When Li2O [P42/mnm] (+3% biaxial strain in the (001) plane, other dimensions held) is calculated with GGA-PBEsol, the calculated band gap is 3.10 eV. Experiment gives unstrained Li2O (Fm-3m) an optical gap of 6.6 eV (optical absorption).